MEAM (force field) run on MnFeNi (Imm2, No. 44) (remark: without LO-TO splitting) finished: ω_max(Γ) = 233 cm^-1
PBEsol run on Ga3Al2InN6 (P31m, No. 157) (remark: without LO-TO splitting) finished: ω_max(Γ) = 732 cm^-1
r2SCAN+D3(BJ)-ATM run on cubic BAs (remark: without LO-TO splitting) finished: ω_max(Γ) = 703 cm^-1; vs measured: highest zone-centre phonon 697.7 cm⁻¹ (zinc blende, single crystal, Raman spectroscopy)
r2SCAN run on PbAg2O2 (I4_1/amd, No. 141) (remark: without LO-TO splitting) finished: ω_max(Γ) = 515 cm^-1
SevenNet-l3i5 (machine-learned potential) run on MnZnOS (P3m1, No. 156) (remark: without LO-TO splitting) finished: ω_max(Γ) = 400 cm^-1
LDA run on Al2AsSb (R3m), +1.6% biaxial strain in the (10-10) plane (remark: without LO-TO splitting) finished: ω_max(Γ) = 351 cm^-1
PET-OMat-S (machine-learned potential) run on YAlPAs (Pmm2, No. 25) (remark: without LO-TO splitting) finished: ω_max(Γ) = 348 cm^-1
r2SCAN run on TiW (Cmmm, No. 65), (001)-plane biaxial strain: +2% (remark: without LO-TO splitting) finished: ω_max(Γ) = 230 cm^-1